CuPt-ordered In₀.₅Al₀.₅P(112̄0) surface (space group R3m, no. 160), 12.1 Å thick by GGA-PBE => ionization potential 5.45 eV
ordered Ge₀.₂₅Si₀.₇₅(112̄0) surface (space group P3m1, no. 156), slab thickness 7.7 Å, H-passivated by DFT-LDA => ionization potential 4.95 eV
baddeleyite-type TiO₂(001) surface (space group P2₁/c, no. 14), 7.5 Å thick by DFT-LDA => ionization potential 7.95 eV [lab value: TiO2 (P42/mnm): ionisation energy = 7.36 eV (single crystal, (001) face, photoelectron spectroscopy)]
BaSnS₂, (010) film, thickness ≈ 12 Å, Ca substituted for the outermost Ba by GGA-PBE => ionization potential 4.49 eV
orthorhombic ZnSb(010) surface, 3.8 Å thick by GGA-PBE => ionization potential 4.59 eV
MgHfTiO₅(100) surface (space group C2/m, no. 12), 10.0 Å thick by GGA-PBEsol => ionization potential 7.32 eV
Sc₂GeHfO₇(010) surface (space group Cm, no. 8), 13.2 Å thick by BLYP => ionization potential 6.50 eV
MgCd₃S₂Se₂(010) surface (space group Cm, no. 8), 8.4 Å thick by PBEsol+D3 => ionization potential 6.09 eV
monoclinic Cu₂SnS₃(010) surface, 16.9 Å thick by GGA-PBE => ionization potential 4.78 eV [lab value: Cu2SnS3 (Cc): ionisation energy = 5.18 eV (powder, photoemission yield spectroscopy)]
GeSi₂N₄(010) surface (space group P2₁/m, no. 11), 5.9 Å thick by GGA-PBE => ionization potential 6.21 eV
Ga₂AlAsSb₂(112̄0) surface (space group P3m1, no. 156), 8.6 Å thick by revPBE => ionization potential 4.58 eV
ZnCl2 (space group P42/nmc), sheet, 1 layer by r²SCAN+D3(BJ) => ionization potential 8.12 eV